Formula, Space group, System, Theory, Remark, Result, experiment
trigonal SrRu2O6, P-31m, "-4.5% (0001) biaxial strain, out-of-plane dimension fixed", r2SCAN, without LO-TO splitting, highest Γ-point phonon frequency 685 cm^-1, "unstrained SrRu2O6 (layered hexagonal, Ru honeycomb, P-31m): highest zone-centre phonon = 632.5 cm⁻¹ (powder, 300 K, polarized Raman)"
cubic NiCu, Pm-3m, -, HSE06, -, average DOS within approximately ±0.2 eV of the Fermi level 0.536 states/eV per atom; DOS spin polarization near E_F -58.96 %; highest spin moment of any atom 0.821 μB, -
tetragonal LaMn2Ga2, I4/mmm, -, r2SCAN, not the ground state, wavenumber of the lowest-lying optical phonon at the Brillouin zone centre (negative if imaginary) 109.4 cm^-1, -
tetragonal Cs2MoOF5, I4mm, -, LDA+U+SOC, -, calculated band-gap energy 2.5 eV, -
zinc-blende InSb, F-43m, -1.2% uniaxial strain along [001], WC, -, average volume per atom 34 A^3/atom, unstrained InSb (F-43m): volume = 34.12 Å³/atom (diffraction)
tetragonal SrMgSi3, I-4m2, -, PET-MAD-S 1.6 (machine-learned potential), without LO-TO splitting, highest Γ-point phonon frequency 359 cm^-1, -
tetragonal Mg2HgZnSe4, I-42m, -, PBEsol, without LO-TO splitting, highest Γ-point phonon frequency 284 cm^-1, -
TiInSeS, R3m, on the lattice of ZrInSeS, r2SCAN, -, "bulk resistivity × MFP, basal plane 13.80 10⁻¹⁶ Ω m²; (ρλ)_c 89.47 10⁻¹⁶ Ω m²", -
tetragonal Ba2InO3Br, P4/nmm, biaxially strained by -1% in the (001) plane, PBEsol+D3(BJ), -, average volume per atom 19 A^3/atom, -
InSiS3, P-31m, "+1% biaxial strain in the (0001) plane, other dimensions held", PET-MAD-S 1.6+D3(BJ) (machine-learned potential), without LO-TO splitting, highest Γ-point phonon frequency 613 cm^-1, -
cubic VAu3, Pm-3m, -, PBEsol, -, average volume per atom 17 A^3/atom, -
tetragonal Zr2Si2TeSe, P4mm, -, SCAN, -, average DOS within approximately ±0.4 eV of the Fermi level 0.183 states/eV per atom, -
rhombohedral Mo3TeS8, R-3m, -, rVV10, -, net magnetic moment μ 0.2 μB/atom, -
triclinic CsTlCu2Br3Cl, P1, biaxially strained by -1.2% in the (001) plane, r2SCAN, -, strain energy 0.588 meV per atom; mean in-plane stress (negative in compression) -0.228 GPa, -
trigonal Ba3Fe2PbS9, P-3m1, -, HSE06, -, calculated band-gap energy 0.0 eV, -
tetragonal MnGaGe, P4/nmm, applied [110]–[001] shear of +1.5%, PET-OMat-S (machine-learned potential), -, wavenumber of the lowest-lying optical phonon at the Brillouin zone centre (negative if imaginary) 84.11 cm^-1, -
SrZnO2, P3121, -, rigid-ion Morse (force field), -, wavenumber of the lowest-lying optical phonon at the Brillouin zone centre (negative if imaginary) 50.98 cm^-1, -
monoclinic Cs2WO2F4, C2/m, -, r2SCAN, -, calculated band-gap energy 2.8 eV, -
NaCl, -, "+2.4% (110) biaxial strain, out-of-plane dimension fixed", rSCAN, -, "calculated direct gap E_g,dir 5.777 eV", "unstrained NaCl (NaCl type, Fm-3m): band gap = 8.5 eV"
monoclinic MgCd2SeTe2, Cm, 2 GPa, r2SCAN, -, wavenumber of the lowest-lying optical phonon at the Brillouin zone centre (negative if imaginary) 36.61 cm^-1; mean phonon thermal conductivity κ_ph at a temperature of 300 K 3.791 W/m·K; lattice thermal conductivity (κ_xx + κ_yy + κ_zz)/3 at 300 K with one isotope per element 3.846 W/m·K, -
tetragonal AlSc4Zr, P4/mmm, -, PBEsol, -, average volume per atom 22 A^3/atom, -
tetragonal SrRu2Ge2, I4/mmm, -, PBEsol, -, (ρλ)_c 28.82 10⁻¹⁶ Ω m², -
In2BP2Sb, P3m1, -, MS-B86bl, doubtful, average DOS within approximately ±0.2 eV of the Fermi level 0.160 states/eV per atom, -
monoclinic Cr2Se3S, Cm, -, r2SCAN+rVV10, doubtful: it relaxed to a cell whose proportions differ from the given one's by over 8%, enthalpy of formation -0.6 eV per atom, -
rhombohedral Ba2AgCu, R3m, biaxially strained by -2% in the (11-20) plane, PBEsol, without LO-TO splitting, highest Γ-point phonon frequency 159 cm^-1, -
tetragonal Ca2TeF2, I4/mmm, -, r2SCAN, -, directionally averaged hole effective mass (harmonic mean) 0.518 m₀, -
Cd2Hg2SSe3, P3m1, -, LDA+SOC, without LO-TO splitting, highest Γ-point phonon frequency 275 cm^-1, -
rhombohedral InAl4N2P3, R3m, "+3% (10-10) biaxial strain, out-of-plane dimension fixed", r2SCAN, -, calculated band-gap energy 0.0 eV, -
La2FeNiO6, R-3, -, rVV10, -, average DOS within approximately ±0.2 eV of the Fermi level 0.437 states/eV per atom; DOS spin polarization near E_F -96.77 %; highest spin moment of any atom 2.105 μB, -
BeCuSb, R-3m, -, PBEsol, -, average DOS within approximately ±0.2 eV of the Fermi level 0.346 states/eV per atom, -
tetragonal Zr2InMg, P4/mmm, -, r2SCAN+SOC, -, average volume per atom 22 A^3/atom, -
tetragonal Ti3NbCu2, P4/mmm, -, PET-OMat-S (machine-learned potential), without LO-TO splitting, highest Γ-point phonon frequency 247 cm^-1, -